DFT results

## trigonal Cs2LiScCl6 in P-3m1, #164
r2SCAN+rVV10 results
V/N: 27 Å3/atom
measured: Cs2LiScCl6 (R-3m): volume = 27.66 Å³/atom (diffraction)

## monoclinic Sr3Ge2As4 in C2/c, #15
r2SCAN+rVV10 results
V/N: 27 Å3/atom
measured: Sr3Ge2As4 (P21/c): volume = 27.21 Å³/atom (diffraction)